Calculations on monoclinic RbInS2 (C2/c) (on the r2SCAN+rVV10 structure) with G0W0 from r²SCAN yield a theoretical band gap E_g of 3.95 eV. With PET-MAD, Reuss's bound at 300 K, on a structure that the potential relaxed and DFT didn't, we obtain for hexagonal close-packed Re a B_0 of 242 GPa. In experiments on Re (P63/mmc), the bulk modulus is 372 GPa (hcp, earlier compression experiment).